* NaTlTe₂ (I4̄m2, no. 119): r²SCAN theoretical density 6.219 g/cc, average nearest-neighbor distance 3.201 Å, cell parameter a 3.574 Å, c-axis lattice parameter 20.17 Å, average distance from the Na site to its 4 nearest neighbors 3.076 Å
* GeSiO4 (C2), -0.8% biaxial strain in the (001) plane: GGA-PBE me* 0.59 m_e
* TaNbO₅ (Pmc2₁, no. 26): PET-OMAD-S (machine-learned potential) volume per atom 17.6 Å³/atom
* face-centered cubic Pd: r²SCAN volume per atom 15.0 Å³/atom [experimental value: volume 14.75 Å³/atom (diffraction)]
* ordered In₀.₅Al₀.₅As₀.₅P₀.₅ (Pmm2, no. 25), in the InGaAsP lattice: GGA-PBE me* 0.08 m_e
* Rh₂Cu₃Al₃ (P6̄m2, no. 187): SevenNet-l3i5 (machine-learned potential) arithmetic mean of the Voigt and Reuss shear moduli 28.05 GPa, E_VRH 78.76 GPa, stiffness matrix element C11 195.3 GPa, stiffness matrix element C12 137.7 GPa, stiffness matrix element C13 84.55 GPa, stiffness matrix element C33 230.4 GPa
* Rb₄TiPtCl₁₂ (P3̄m1, no. 164): GGA-PBEsol theoretical density 3.452 g/cc, average nearest-neighbor distance 2.573 Å, cell parameter a 6.885 Å, c-axis lattice parameter 11.84 Å, average distance from the Cl site to its first coordination shell 2.331 Å
* Mg3Cu3S5Se (P3m1): GGA-PBEsol enthalpy of formation -0.72 eV atom⁻¹